r2SCAN run on C40 tantalum disilicide finished: volume = 14.4 Å³ per atom; vs measured: volume 14.47 Å³/atom (diffraction)
vdW-DF-cx run on Ni₂TiAl in Fm3̄m finished: volume = 12.4 Å³ per atom
HSEsol run on β-RuP4 in P-1 finished: volume = 15.1 Å³ per atom; vs measured: volume 15.44 Å³/atom (diffraction)
AM05 run on garnet-type Co₃Al₂Si₃O₁₂ finished: volume = 9.3 Å³ per atom; vs measured: volume 9.40 Å³/atom (diffraction)
AM05 run on copper iron disulfide in I4̄2d finished: volume = 17.0 Å³ per atom; vs measured: volume 18.22 Å³/atom (diffraction)
B3LYP run on CsSc(SeO₃)₂ in Pnma (remark: it relaxed far from the starting structure) finished: volume = 18.7 Å³ per atom; vs measured: volume 17.12 Å³/atom (298 K, diffraction)
vdW-DF3-opt2 run on delta-caesium tin iodide finished: volume = 42.9 Å³ per atom; vs measured: volume 43.59 Å³/atom (300 K, diffraction)
r2SCAN+U+rVV10 run on manganous bromide in P3̄m1 finished: volume = 26.9 Å³ per atom
HSE06 run on perovskite terbium scandate finished: volume = 12.3 Å³ per atom; vs measured: volume 12.39 Å³/atom (diffraction)
revPBE run on calcium tantalum oxynitride in Pmc2₁ finished: volume = 12.8 Å³ per atom
BLYP run on PrPt in Pnma finished: volume = 26.4 Å³ per atom
SCAN run on Heusler Cu₂MnIn finished: volume = 14.5 Å³ per atom; vs measured: volume 15.02 Å³/atom (diffraction)
HSE06+D3 run on Ba₃ThSe₇ in Imm2 finished: volume = 30.1 Å³ per atom
r2SCAN+D4 run on chalcopyrite CdSnAs2 in I-42d finished: volume = 28.0 Å³ per atom
MS2 run on potassium fluoride in Fm3̄m finished: volume = 18.9 Å³ per atom; vs measured: volume 19.11 Å³/atom (diffraction)
PBE0 run on orthorhombic perovskite sodium magnesium trifluoride finished: volume = 11.3 Å³ per atom; vs measured: volume 11.28 Å³/atom (diffraction)
r2SCAN+D3 run on barium magnesium tetrafluoride in Cmc2₁ finished: volume = 14.3 Å³ per atom; vs measured: volume 14.43 Å³/atom (10 K, diffraction)
HSE06 run on C15 LaRh2 in Fd-3m finished: volume = 18.4 Å³ per atom; vs measured: volume 18.49 Å³/atom (diffraction)
PET-OMATPES (a learned potential that was trained on r2SCAN), at its own relaxed structure and not DFT's run on Heusler Co2MnSi in Fm-3m finished: volume = 10.9 Å³ per atom; vs measured: volume 11.09 Å³/atom (diffraction)
r2SCAN+D3 run on tetragonal lanthanum carbide in I4/mmm finished: volume = 16.9 Å³ per atom; vs measured: volume 16.95 Å³/atom (diffraction)
PBE run on tetragonal Mo5Si3 in I4/mcm finished: volume = 14.4 Å³ per atom; vs measured: volume 14.17 Å³/atom (diffraction)
PBEsol run on rhombohedral perovskite cesium trichlorogermanate finished: volume = 29.9 Å³ per atom
AM05 run on LiSrBO₃ in P2₁/c finished: volume = 11.8 Å³ per atom; vs measured: volume 11.64 Å³/atom (diffraction)
PET-OMat (a learned potential that was trained on PBE), at its own relaxed structure and not DFT's run on GdPd₃ in Pm3̄m finished: volume = 17.9 Å³ per atom; vs measured: volume 16.98 Å³/atom (diffraction)